DFT results

We ran HSE on AlLiCs2Te2Br2 (space group P2/c, no. 13) and found that its calculated band gap is 2.77 eV. When Bi2O3 (P21/c) is measured, the band gap is 2.8 eV (approximate). We ran HSE on epsilon-bismuth oxide (space group Pccn, no. 56) and found that its calculated band gap is 3.20 eV. We ran r²SCAN on TaBa2TlO6 (space group R-3, no. 148) and found that its calculated band gap is 2.82 eV. When BiSb3Te6 (alloy, R-3m) is measured, the band gap is 0.17 eV (FTIR absorption edge). When BiSb3Te6 (space group R3m) is calculated with HSE, the calculated band gap is 0.55 eV. When BaK2SiTe4 (space group P-421c, no. 114) is calculated with HSE, the calculated band gap is 1.97 eV. We ran HSE on Cu2BiSbSe2S2 (space group Pmn21, no. 31) and found that its calculated band gap is 1.36 eV. When HfY2N3 (space group P-3m1, no. 164) is calculated with r²SCAN, the calculated band gap is 0.00 eV. When AgCuAl2S4 (space group I-4) is calculated with HSE, the calculated band gap is 3.07 eV. We ran HSE on InPb2Te2Br (space group Immm, no. 71) and found that its calculated band gap is 0.61 eV. In the lab, BaZrS3 (Pnma) shows a band gap of 1.92 eV (single crystal, 295 K, band-to-band photoluminescence). We ran r²SCAN on perovskite barium zirconium sulfide (space group Pnma, no. 62) and found that its calculated band gap is 1.09 eV. In experiments on Zn3N2 (Ia-3), the optical gap is 1.28 eV (film, optical transmission). When Zn3N2 (zinc nitride) (space group P-3m1, no. 164) is calculated with HSE, the calculated band gap is 0.30 eV. When LaAlF6 (space group R-3m) is calculated with r²SCAN, the calculated band gap is 5.82 eV. Measurements on WSr2O5 (Pna21) find a band gap of 4.0 eV (powder, UV-vis diffuse reflectance). When WSr2O5 (space group Pnma, no. 62) is calculated with r2SCANh, the calculated band gap is 4.20 eV. When Sc8CdMg3Se16 (space group P-4m2, no. 115) is calculated with G0W0 with spin-orbit coupling, the calculated band gap is 2.32 eV. We ran DD-RSH-CAM with spin-orbit coupling on YSiTe3 (space group P-1) and found that its calculated band gap is 1.92 eV. When TiMgCs2O4 (space group Pca21, no. 29) is calculated with HSE, the calculated band gap is 5.95 eV. When InKGe4Se10 (space group I-4, no. 82) is calculated with HSE, the calculated band gap is 2.61 eV. When CsRh8Si8 (space group P4/m) is calculated with r²SCAN, the calculated band gap is 0.00 eV. We ran r2SCAN+rVV10 on SnHgCs2Se4 (space group P42/mcm, no. 132) and found that its calculated band gap is 1.05 eV. Experimentally, SnO2 (P42/mnm) has a band gap of 3.59 eV. When SnO2 (tin dioxide) (space group P21/c, no. 14) is calculated with G0W0 with spin-orbit coupling, the calculated band gap is 3.62 eV. When PaLaO4 (space group I41/amd, no. 141) is calculated with HSE, the calculated band gap is 4.60 eV. We ran HSE on Co4Sc3Cr2V3O16 (space group P21) and found that its calculated band gap is 2.69 eV. We ran DD-r2SCANH with spin-orbit coupling on Os2SbP7 (space group P1, no. 1) and found that its calculated band gap is 0.74 eV. When CaBr2 (calcium bromide) (space group Pa-3, no. 205) is calculated with HSE, the calculated band gap is 5.60 eV. When (CH4)12(CSe2) (space group C2, no. 5) is calculated with HSE, the calculated band gap is 4.12 eV. When Zn5Ba4As4O3 (space group Pmna, no. 53) is calculated with r²SCAN, the calculated band gap is 0.52 eV. We ran HSE on ZrCa2O3 (space group P63/mmc, no. 194) and found that its calculated band gap is 1.14 eV. When NdAsO4 (space group P21/c) is calculated with HSE (remark: 4f levels left out), the calculated band gap is 6.23 eV. When ScK3F6 (space group C2/c, no. 15) (without spin polarization) is calculated with r2SCAN+rVV10, the calculated band gap is 7.69 eV. We ran HSE on SrCaO4H2 (space group C2/m, no. 12) and found that its calculated band gap is 4.48 eV. When GaVO4 (gallium vanadate) (space group P3121, no. 152) is calculated with G0W0 with spin-orbit coupling, the calculated band gap is 6.04 eV. We ran DD-r2SCANH with spin-orbit coupling on ScRbF4 (space group Pmmn, no. 59) and found that its calculated band gap is 12.37 eV.